{"compound": "cubic Cs2F6P", "space_group": "Fm-3m", "method": "PBEsol", "longitudinal speed of sound in a polycrystal [km/s]": 2.578, "transverse speed of sound in a polycrystal [km/s]": 1.262, "elastic Debye temperature [K]": 155.7}
{"compound": "PbSb2O6", "space_group": "P-31m", "system": "+1.5% uniaxial strain along [1-100], other dimensions held", "method": "PBEsol", "lowest optical phonon at the zone centre (negative if imaginary) [cm⁻¹]": 68.59, "mean electronic relative permittivity": 4.545, "long-wavelength refractive index (mean over directions)": 2.132, "experimental value": "unstrained PbSb2O6 (P-31m): refractive index = 1.92 (at 589 nm, along c, immersion in Cargille liquids)"}
{"compound": "tetragonal Cd3PbS3Se", "space_group": "P4/mmm", "system": "with the lattice vectors of Cd3HgS3Se", "method": "PBEsol", "reflectance at 589 nm [%]": 41.90, "refractive index at 589 nm": 4.318, "refractive index at 193 nm": 1.264, "extinction coefficient at 193 nm": 1.904}
{"compound": "GaAl4P4Sb", "space_group": "R3m", "method": "PBEsol", "formation energy [eV/atom]": -0.4}